{"compound": "Fe2O6SrTi", "space_group": "R32", "system": "cell parameters taken from SrAl2TiO6", "method": "GGA-PBEsol", "DOS near E_F (about ±0.2 eV) [states/eV per atom]": 0.441, "spin polarisation in the vicinity of the Fermi level [%]": -70.06, "largest on-site spin moment [μB]": 2.515}
{"compound": "SiPd", "space_group": "I-4m2", "method": "GGA-PBE", "average volume per atom [A^3/atom]": 16.0, "expt.": "SiPd (Pnma): volume = 14.51 Å³/atom (diffraction)"}
{"compound": "AgIn", "space_group": "P4/mmm", "system": "ε_biax = +1% in the (100) plane", "method": "LDA", "DOS near E_F (about ±0.2 eV) [states/eV per atom]": 0.332, "⟨v_F⟩ [10⁵ m/s]": 11.93}
{"compound": "wurtzite LiBr", "space_group": "P63mc", "method": "GGA-PBE", "calculated E_g [eV]": 5.01, "expt.": "LiBr (Fm-3m): band gap = 7.6 eV"}